scheelite-type BaMoO4, (001) facet by band alignment in G0W0 (on r2SCAN's bands) => IP (G0W0) 8.46 eV, G0W0 electron affinity 1.88 eV, G₀W₀ band-edge margin for HER at pH 7 2.15 eV, hole driving force for water oxidation (G0W0, pH 7) 3.21 eV, lower of the G0W0 driving forces for HER and OER on the most stable facet at pH 7 2.15 eV
MgZn3Se4 (I-42m), (110) surface by band alignment in G0W0 (on r2SCAN's bands) => IP (G0W0) 7.14 eV, electron affinity χ of the lowest-energy surface from G_0W_0 3.95 eV
Zn3SeS2 (#9), (010) facet by band alignment in G0W0 (on r2SCAN's bands) => IP (G0W0) 7.13 eV, G0W0 electron affinity 3.76 eV, G₀W₀ band-edge margin for HER at pH 7 0.26 eV, hole driving force for water oxidation (G0W0, pH 7) 1.88 eV, lower of the G0W0 driving forces for HER and OER on the most stable facet at pH 7 0.26 eV
In2Ge2O7 (P21/c), (010) surface by band alignment in G0W0 (on r2SCAN's bands) (remark: about 0.5 eV more on a face of like energy) => IP (G0W0) 9.56 eV, electron affinity χ of the lowest-energy surface from G_0W_0 5.15 eV
ordered In0.5Ga0.5As0.5P0.5 (#160), (11-20) facet by band alignment in G0W0 (on r2SCAN's bands) => IP (G0W0) 5.46 eV, G0W0 electron affinity 4.68 eV, hole barrier height Φh from CdTe (G0W0, most stable facet) -0.83 eV, lower of the electron and hole barriers from CdTe (G0W0) -0.83 eV, ΔEc relative to CdTe (G0W0, most stable surface) -0.19 eV
β-GaS, (0001) facet by band alignment in G0W0 (on r2SCAN's bands) => IP (G0W0) 6.66 eV, G0W0 electron affinity 3.91 eV; vs experiment: GaS (P63/mmc): ionisation energy 6.5 eV (ultraviolet photoemission in ultrahigh vacuum)
Mg5Se4S (Immm), (105) surface by band alignment in G0W0 (on r2SCAN's bands) => IP (G0W0) 6.28 eV, electron affinity χ of the lowest-energy surface from G_0W_0 2.66 eV
K2Ga4O7 (#14), (001) facet by band alignment in G0W0 (on r2SCAN's bands) => IP (G0W0) 7.68 eV, G0W0 electron affinity 2.30 eV